| Compound | Symmetry | Case | Method | Remark | Result | observed |
|---|---|---|---|---|---|---|
| Pb2GeSiO8 | C2/m | - | GGA-PBEsol | doubtful: it includes the strain energy of another functional's geometry | formation enthalpy -1.43 eV atom⁻¹ | - |
| wurtzite ZnO | P63mc | - | PET-OMat-S (machine-learned potential) | - | elastic modulus C44 41.28 GPa | C44 42.47 GPa (hexagonal, single crystal, 298 K) |
| CoPdNi | P-3m1 | - | MACE-MPA-0 (machine-learned potential) | - | atomic volume 12.7 A^3/atom | - |
| LuPb2NbO6 | P4/mmm | - | HSE | - | theoretical electronic band gap 2.24 eV | - |
| Ba2SrTi3O9 | Cm | +0.75% biaxial strain in the (001) plane | GGA-PBEsol | - | theoretical smallest valence-to-conduction band gap at the same k-point 2.429 eV | - |
| NaInO2 | R-3m | - | PBE0@PBE | - | theoretical smallest valence-to-conduction band gap at the same k-point 4.288 eV | band gap 3.9 eV (powder) |
| ScTiO3 | R-3c | - | r²SCAN | doubtful: it includes the strain energy of another functional's geometry | formation enthalpy -3.35 eV atom⁻¹ | - |
| BiSbS3 | C2/m | - | rVV10 | - | theoretical smallest valence-to-conduction band gap at the same k-point 0.621 eV | - |
| zinc-blende SnGe | - | - | PET-MAD-S 1.6 (machine-learned potential) | - | atomic volume 29.1 A^3/atom | - |
| Al5As2Sb3 | I-4m2 | +1.5% biaxial strain parallel to (001) | PBE+D3(BJ) | - | elastic strain energy 3.337 meV atom⁻¹; average of the two in-plane principal stresses (tension taken as positive) 1.318 GPa | - |
| Pt2ZnSn | F-43m | - | r²SCAN | - | atomic volume 16.6 A^3/atom | - |
| Cd3S2Se | I-4m2 | - | GGA-PBEsol | - | shear modulus (VRH average) 16.67 GPa; Hill-averaged Young's modulus 45.66 GPa; elastic modulus C11 86.56 GPa; elastic modulus C12 36.71 GPa; elastic modulus C13 52.32 GPa | - |
| Pb2SeTe | R-3m | - | GGA-PBEsol | - | atomic volume 30.8 A^3/atom | - |
| Zn2STe | P3m1 | - | GGA-PBEsol | - | lattice constant a 4.047 Å; cell length c 13.24 Å; density 5.138 g/cm³; ⟨dNN⟩ 2.422 Å | - |
| Li5AgCl6 | P-3m1 | - | HSE06@PBE | - | theoretical electronic band gap 4.98 eV | - |
| ZrSiC2 | P63mc | - | GGA-PBE | - | lattice constant a 3.380 Å; cell length c 10.90 Å; density 4.415 g/cm³; ⟨dNN⟩ 1.964 Å | - |
| HfNbAlC | P-3m1 | under uniaxial strain of +3% in the [0001] direction | PET-MAD-S 1.6 (machine-learned potential) | - | atomic volume 15.6 A^3/atom | - |
| Cu2AlGaO4 | P-3m1 | - | r²SCAN | - | theoretical smallest valence-to-conduction band gap at the same k-point 2.611 eV | - |
| CsP4F13 | I-4 | ε = -2.25% along [001], all other strain components zero | GGA-PBE | - | elastic strain energy 1.199 meV atom⁻¹; uniaxial normal stress (compression negative) -0.305 GPa | - |
| Al2NP | P-6m2 | 4 GPa | PBE+D3(BJ) | - | volume change -5.528 % | - |
| AuSbF2Br2 | P4mm | - | PBE+D3(BJ) | - | atomic volume 21.4 A^3/atom | - |
| CuCrO2 | C2/m | using the PdCrO2 cell parameters | AM05 | - | largest local spin magnetic moment μ_spin 2.603 μB | CuCrO2 (R-3m): ordered moment 2.8 μB (for Cr, give or take 0.2, the largest moment of an elliptical helix, at 5 K, by neutron diffraction, on a single crystal) |
| InSbSe2Te | R3m | - | PBEsol+D3(BJ) | doubtful: the gap is so narrow that the bands may be crossed or inverted | theoretical electronic band gap 0.14 eV | - |
| L12 MnNi3 | Pm-3m | - | GGA-PBE | - | wavenumber of the lowest-lying optical phonon at the Brillouin zone centre (negative if imaginary) 207.7 cm^-1 | - |